Computed values

Within GW (G₀W₀@HSE06), 1T-HfSe2 [P-3m1] is found to have a calculated smallest direct gap of 2.571 eV. Experimentally, it has a smallest direct gap of 2.02 eV (1T, reflectivity). CdS [P3121] was studied in ωB97X, where its calculated band gap E$_{g}$ equals 6.02 eV. In the lab, CdS (phase not stated) shows a band gap of 2.42 eV (direct, bulk). LaAu$_{2}$ZnPb [P4/nmm, tetragonal] was studied in DFT-PBEsol, where its ΔH$_{f}$ equals -0.48 eV atom⁻¹. ZnGeP$_{2}$ [Aem2, orthorhombic] was studied in evGW0@r2SCAN, where its calculated band gap E$_{g}$ equals 0.97 eV. In experiments on ZnGeP2 (chalcopyrite, I-42d), the band gap is 2.1 eV. V$_{4}$Al$_{23}$ [P6$_{3}$/mmc, hexagonal] was studied in DFT-r2SCAN, where its min. optical phonon freq. at Γ (imag. as negative) equals 74.21 1/cm. ZrSeTe [I2$_{1}$2$_{1}$2$_{1}$, orthorhombic] was studied in vdW-DF3-opt1 (remark: doubtful: it relaxed to a cell whose proportions differ from the given one's by over 8%), where its volume per atom equals 34.2 Å^3/atom. Pb$_{3}$CdSSe$_{3}$ [P4mm, tetragonal] (biaxially strained by -0.5% in the (001) plane) was studied in WC, where its ΔE vs. the undeformed cell equals 0.642 meV atom⁻¹ and its average in-plane normal stress (+ tensile, − compressive) equals -0.757 GPa. Within DFT-r2SCAN, C24H56BiI9N4 [P-1] (remark: doubtful: the cell isn't fully relaxed) is found to have a calculated smallest direct gap of 2.256 eV. Experiment gives C24H56BiI9N4 (P-1) an optical gap of 1.58 eV (absorption onset). Ag$_{2}$CuSbTe$_{4}$ [I$\bar{4}$2m, tetragonal] was studied in DFT-r2SCAN, where its volume per atom equals 31.3 Å^3/atom. Y$_{3}$ZrRh$_{4}$ [P4/mmm, tetragonal] was studied in DFT-PBEsol, where its volume per atom equals 18.9 Å^3/atom. Ru$_{3}$Rh [Pmm2, orthorhombic] was studied in DFT-r2SCAN, where its density of states N(E) averaged over approximately E$_{F}$ ± 0.2 eV equals 0.866 states/eV per atom and its average Fermi velocity equals 5.225 10⁵ m/s. ordered Ba$_{2.5}$Sr$_{0.5}$LaIn$_{4}$ [I4/mmm, tetragonal] (biaxially strained by +2% in the (100) plane) was studied in vdW-DF, where its density of states N(E) averaged over approximately E$_{F}$ ± 0.4 eV equals 0.739 states/eV per atom.